Calculated properties

Within DFT-PBEsol, RbMnSb in P4/nmm is found to have a unit cell dimension a of 4.565 Å, a unit-cell edge length c of 8.563 Å, a density of 4.880 g/cm³, an average nearest-neighbor distance of 3.000 Å, a shortest Sb–X distance (X in the first shell) of 2.722 Å and a distance from Sb to its farthest first-shell neighbor of 2.722 Å. Experimentally, RbMnSb (P4/nmm) has a = 4.733, c = 8.464 Å (diffraction). VAl3O6 in R3 (biaxially strained by +1% in the (0001) plane) was studied in PET-OMat-S+D3(BJ) (machine-learned potential), where its volume equals 9.2 Å^3/atom. NiCuAl in P3m1 was studied in DFT-PBE, where its volume equals 12.5 Å^3/atom. Within DFT (LDA), Bi2CuSn in C2/m (at 0.5 GPa) is found to have a density of states within about 0.2 eV of the Fermi energy of 0.535 states/eV per atom and a Fermi-surface average of vF of 9.271 10⁵ m/s. Within HSE06@PBE, SnGe2Si3N8 in Pm is found to have a theoretical minimum direct band gap of 4.122 eV. Within WC, HfZr2MoB8 in Pmmm is found to have a density of states within about 0.4 eV of the Fermi energy of 0.247 states/eV per atom. Within DFT (LDA), Cs2AuF4 in I4/mmm (biaxially strained by +1.2% in the (001) plane) is found to have a density of states within about 0.2 eV of the Fermi energy of 0.342 states/eV per atom. Within GFN1-xTB (tight binding), LiAg7 in Fm-3m (+1.6% uniaxial strain along [110]) is found to have an E_strained − E_unstrained of 0.760 meV atom⁻¹ and a σ_uniaxial (tensile > 0) of 0.826 GPa. TaMoN2 in P-3m1 was studied in DFT-PBE, where its ΔHf equals -0.68 eV per atom. RbCoNb2O7 in P2/c was studied in PBE+U, where its volume equals 14.6 Å^3/atom. CdHgI4 in P-4m2 (-2.25% biaxial strain in the (001) plane) was studied in PBE+D3(BJ), where its E_strained − E_unstrained equals 2.850 meV atom⁻¹ and its avg. in-plane stress (+ = tension) equals -0.495 GPa. Within rev-vdW-DF2, SnMoS2Se2 in P-6m2 is found to have a volume of 21.4 Å^3/atom. InTaC2 in P6_3mc was studied in DFT-HSE06, where its theoretical minimum direct band gap equals 1.722 eV. GaAlP2 in P3m1 (P = 6 GPa) was studied in PET-OMAD-S (machine-learned potential), where its lowest zone-centre optic mode frequency (negative when imaginary) equals 55.83 cm⁻¹. VFe3N in Pm-3m was studied in DFT (LDA) (remark: doubtful), where its magnetic moment equals 0.18 Bohr magnetons per atom. FeCo2Ni3 in P4mm was studied in DFT-PBEsol, where its ΔHf equals 0.00 eV per atom.